DFT results

Compound & Symmetry & Case & Theory & Remark & Result & lab value \\
\hline
C15 Ir$_{2}$Sc & Fd-3m, cubic & - & DFT-PBE & - & mean density of states in a window of roughly ±0.2 eV centred on E$_{F}$ 0.671 states/eV per atom & - \\
hcp copper & - & - & GFN1-xTB (tight binding) & - & lowest optical phonon frequency at Γ (imaginary shown as negative) 66.00 cm⁻¹ & - \\
Al$_{2}$F$_{9}$Fe & P-3m1, trigonal & - & DFT-r2SCAN & - & maximum local spin moment 4.340 μ_B & - \\
rock salt zirconium(III) nitride & Fm-3m, cubic & - & PET-OMAD-S (machine-learned potential) & - & formation energy from the elements -1.97 eV/atom & formation enthalpy = -87 kcal/mol (298 K) \\
CoFe$_{2}$ & I4/mmm, tetragonal & - & DFT-PBEsol & not the ground state & net magnetic moment μ 1.66 μB per atom & - \\
KYS2 & R-3m & - & PBE0@PBE & - & calculated lowest direct bandgap 4.931 eV & - \\
BrGaS & - & two-dimensional (2D) nanosheet, +0.5% equibiaxial in-plane strain & PBE0@PBE & - & VBM depth below vacuum 7.34 eV & - \\
AlBa$_{2}$PSe$_{6}$ & P4/mmm, tetragonal & lattice parameters set to Ba$_{2}$AlVSe$_{6}$ values & DFT-PBE & - & mean density of states in a window of roughly ±0.2 eV centred on E$_{F}$ 0.589 states/eV per atom & - \\
ordered In$_{0.25}$Ga$_{0.75}$Se & P3m1, trigonal & - & PBE+D3(BJ) & - & hole effective mass m$_{h}$* harmonically averaged over directions 0.176 m_0 & - \\
CsScCl4 & P42/nmc & +2% biaxial strain in the (001) plane & DFT-PBE & - & calculated bandgap energy 4.63 eV & - \\
TiYZr$_{2}$ & P3m1, trigonal & (0001) plane strained biaxially by -1% & DFT-PBE & - & length of lattice vector a 3.225 angstrom; unit cell dimension c 31.22 angstrom; theoretical density 5.655 g/cm3; mean nearest-neighbour distance 3.072 angstrom; shortest Zr–X distance (X in the first shell) 2.982 angstrom; distance from Zr to its farthest first-shell neighbor 3.446 angstrom & - \\
O$_{8}$P$_{2}$SiW & Pm, monoclinic & - & DFT-PBE & doubtful: it includes the strain energy of another functional's geometry & formation energy from the elements -1.71 eV/atom & - \\
MoReTe$_{4}$ & P-6m2, hexagonal & - & SCAN & - & mean density of states in a window of roughly ±0.2 eV centred on E$_{F}$ 0.564 states/eV per atom & - \\
AgAl$_{5}$Cu$_{4}$ & C2/m, monoclinic & uniaxially strained by +3.6% along [010] & DFT-r2SCAN & - & distance from Ag to its farthest first-shell neighbor 2.711 angstrom; average transverse strain -1.041 % & - \\
CoFeNiPt & Pmmm, orthorhombic & [010]–[100] shear strain: +4.5% & SCAN & - & net magnetic moment μ 1.50 μB per atom & unstrained Fe0.25Co0.25Ni0.25Pt0.25 (alloy, Fm-3m): saturation moment per atom = 1.456 μB (50 K, isothermal magnetization curve) \\
AlCuRu$_{2}$ & Pmn2$_{1}$, orthorhombic & (001) plane strained biaxially by +4.5% & WC & - & mean density of states in a window of roughly ±0.2 eV centred on E$_{F}$ 0.859 states/eV per atom & - \\